At the r2SCAN+rVV10//rev-vdW-DF2 level, epsilon-zirconium(II) hydride (remark: not checked against measurements) shows an E_form of -0.66 eV/atom. In experiments on ZrH2 (I4/mmm), the formation enthalpy is -169 kJ/mol, or -0.5839 eV/atom (single crystal, 298 K).
According to r2SCAN+rVV10//rev-vdW-DF2 in VASP, tetragonal moly disilicide has an E_form of -0.49 eV/atom. Experimentally, it has a formation enthalpy of -31.48 kcal/mol (298 K).
At the optB88-vdW//rev-vdW-DF2 level, tungsten tetraboride (space group P6₃/mmc) (remark: not checked against measurements) shows an E_form of -0.21 eV/atom.
According to rev-vdW-DF2, delta-molybdenum mononitride (space group P6₃mc) (remark: not checked against measurements) has an E_form of -0.57 eV/atom. In experiments on MoN (phase not stated), the formation enthalpy is -70 kJ/mol.
At the optB88-vdW//rev-vdW-DF2 level, Sc5Si3 (space group P63/mcm) shows an E_form of -0.77 eV/atom. In experiments on it, the formation enthalpy is -719.1 kJ/mol (solute-solvent drop calorimetry at 1473 K).
At the rev-vdW-DF2 level, molybdenum(II) iodide (space group Cmce) (remark: not checked against measurements) shows an E_form (from solid Mo and I₂ gas) of -0.62 eV/atom.
According to RPBE//rev-vdW-DF2, palladium diphosphide (space group C2/c) (remark: not checked against measurements; counts from a falsely ferromagnetic state of an element) has an E_form (from solid Pd and black phosphorus) of -0.45 eV/atom.
At the RPBE//rev-vdW-DF2 level, iridium diphosphide (space group P2₁/c) (remark: not checked against measurements) shows an E_form (from solid Ir and black phosphorus) of -0.73 eV/atom.
According to r2SCAN+rVV10//rev-vdW-DF2, Mn5Si3-type Zr₅Si₃ (space group P6₃/mcm) has an E_form of -0.89 eV/atom. Experiment gives it a formation enthalpy of -147 kcal/mol (298 K).
At the optB88-vdW//rev-vdW-DF2 level, MgCu2-type ScAl₂ shows an E_form of -0.51 eV/atom. Experimentally, it has a formation enthalpy of -141.6 kJ/mol (reaction calorimetry).
According to RPBE//rev-vdW-DF2, ScZn₁₂ (space group I4/mmm) (remark: not checked against measurements) has an E_form of -0.12 eV/atom.
According to optB88-vdW//rev-vdW-DF2, monoclinic MoO2 (space group P21/c) (remark: not checked against measurements) has an E_form of -2.19 eV/atom. When it is measured, the formation enthalpy is -588.7 kJ/mol (298 K).